CuV2S4 (space group Fd-3m) / BLYP / volume 18.1 Å^3/atom
C15 ZrFe2 (space group Fd-3m) / PBE0 / volume 15.7 Å^3/atom [expt.: volume = 14.83 Å³/atom (diffraction)]
CZTS (space group I-4) / vdW-DF-cx / volume 19.7 Å^3/atom [expt.: volume = 20.02 Å³/atom (293 K, diffraction)]
copper diphosphide (space group P21/c) / PBEsol / volume 15.6 Å^3/atom [expt.: volume = 16.14 Å³/atom (diffraction)]
monoclinic tungsten dioxide (space group P21/c) / BEEF-vdW / volume 11.4 Å^3/atom [expt.: volume = 11.09 Å³/atom (diffraction)]
KZn4(BO3)3 (space group P2/c) / rev-vdW-DF2 / volume 12.7 Å^3/atom [expt.: volume = 12.70 Å³/atom (diffraction)]
A15 Nb3Au / MS2 / volume 17.5 Å^3/atom [expt.: volume = 17.56 Å³/atom (diffraction)]
TaCl5 (space group C2/m) / PBE (remark: it relaxed far from the starting structure) / volume 36.0 Å^3/atom [expt.: volume = 26.38 Å³/atom (193 K, diffraction)]